* SnTaF6 [#225], using the FeTaF6 cell parameters: PET-OMat-S (machine-learned potential) (remark: without LO-TO splitting) highest zone-center phonon 773 cm⁻¹
* NbAsP [#2]: r2SCAN volume 17.2 Å³ per atom
* ZrNbS3Te [#156]: r2SCAN+rVV10 volume 23.2 Å³ per atom
* ZnCuSi [F-43m], on the lattice of AuCuSi: SCAN+rVV10 density of states within about 0.2 eV of the Fermi level 0.294 states/eV per atom, mean Fermi velocity 10.87 10⁵ m/s
* WMoTaC3 [#174], using the WMoCrC3 cell parameters: PET-OMat-S (machine-learned potential) (remark: without LO-TO splitting) highest zone-center phonon 727 cm⁻¹
* Cs2CaCl4 [#139]: HSE06 (remark: doubtful: it includes the strain energy of another functional's geometry) formation energy -2.33 eV per atom
* Mg2GaBiO6 [#146], -4.5% biaxial strain parallel to (10-10), zero out-of-plane strain: QSGW calculated band gap 4.53 eV
* AgInSb [#129]: PBEsol formation energy 0.04 eV per atom
* ZnCd5S2Te4 [#156]: PBEsol shear modulus (Hill average) 15.15 GPa, Young's modulus (Hill average) 41.04 GPa, elastic constant C11 67.29 GPa, elastic constant C12 36.99 GPa, elastic constant C13 32.94 GPa
* Hf2ZrSnSe8 [#12]: r2SCAN+rVV10 lowest optical phonon at the zone centre (negative if imaginary) 35.61 cm⁻¹
* MnNi2Zn4 [#166]: PBEsol bulk modulus 106 GPa
* SbInO3 [#33]: vdW-DF-cx calculated band gap 2.28 eV
* Li2TlAsBr6 [R-3]: PBEsol elastic Debye temperature 152.4 K
* Sb2S2Se [R-3m], at 3 GPa: HSE06+D3 volume 23.4 Å³ per atom
* ZnGeSe3 [#148]: LDA (remark: doubtful: it relaxed to a cell whose proportions differ from the given one's by over 8%) volume 21.5 Å³ per atom
* In2GaN3 [P-3m1], at 10 GPa: r2SCAN lowest optical phonon at the zone centre (negative if imaginary) 121.3 cm⁻¹, mean lattice thermal conductivity at 300 K 9.881 W/(m K), lattice thermal conductivity across the c axis at 300 K 9.299 W/(m K), lattice thermal conductivity along the c axis at 300 K 11.04 W/(m K), mean lattice thermal conductivity at 300 K with a single isotope of each element 9.908 W/(m K)
* Cs2Ba2BiSb [P-4m2]: r2SCAN calculated band gap 1.02 eV
* Al5AsSb4 [#160], external pressure of 3 GPa: HSEsol (remark: without LO-TO splitting) highest zone-center phonon 385 cm⁻¹
* Ca2Pd3Cu [R-3m]: LDA density of states within about 0.2 eV of the Fermi level 0.412 states/eV per atom
* wolframite InTaO4 [P2/c], +1% biaxial strain in the (001) plane, other dimensions held: PBEsol (remark: without LO-TO splitting) highest zone-center phonon 782 cm⁻¹; vs experimental value: unstrained InTaO4 (P2/c): highest zone-centre phonon 829 cm⁻¹ (powder, Raman scattering)
* Ba2ZnO3 [#62]: MACE-MPA-0+D3(BJ) (machine-learned potential) lowest optical phonon at the zone centre (negative if imaginary) 47.36 cm⁻¹
* BaIrPdO6 [P312], -2.4% biaxial strain in the (0001) plane: PBEsol lowest optical phonon at the zone centre (negative if imaginary) 87.28 cm⁻¹
* Ga2AlNAs2 [#119], external pressure of 2.5 GPa: SOGGA11 (remark: doubtful: the gap is so narrow that the bands may be crossed or inverted) calculated smallest direct gap 0.074 eV
* GeSi10C [#156], under biaxial strain of -3% in the (0001) plane: MACE-MPA-0 (machine-learned potential) volume 18.3 Å³ per atom
* Co2Ge2Si [#164]: r2SCAN-L density of states within about 0.2 eV of the Fermi level 0.496 states/eV per atom
* MnCo5Pd2 [I4/mmm]: PBEsol elastic constant C13 158.9 GPa, elastic constant C33 271.4 GPa, elastic constant C44 147.4 GPa, largest spin moment on one atom 3.109 μB, Poisson's ratio (Hill average) 0.287, longitudinal speed of sound in a polycrystal 5.826 km/s
* Rb2CaCl2Br2 [#139]: PBEsol hole mass (harmonic mean over directions) 2.079 m_e, shear modulus (Hill average) 8.80 GPa, Young's modulus (Hill average) 22.85 GPa, elastic constant C11 45.43 GPa, elastic constant C12 6.85 GPa
* Cd2Hg2ZnSe5 [#160], under biaxial strain of -1.2% in the (10-10) plane: Stillinger-Weber (force field) energy relative to the unstrained cell 2.380 meV/atom, mean in-plane stress, positive in tension -1.206 GPa
* Ba4SrTe5 [#166], uniaxial strain ∥ [0001]: +3.6%, transverse dimensions constant: r2SCAN+D4 calculated smallest direct gap 2.408 eV
* Zr2AlN [#166]: OFR2 density of states within about 0.2 eV of the Fermi level 0.366 states/eV per atom, mean Fermi velocity 4.698 10⁵ m/s
* CuSn2As3 [#9]: PET-MAD-S 1.6 (machine-learned potential) (remark: without LO-TO splitting) highest zone-center phonon 235 cm⁻¹
* PtS [P42/mmc]: PBEsol calculated band gap 0.46 eV; vs experimental value: band gap 1.4 eV (powder, diffuse reflectance)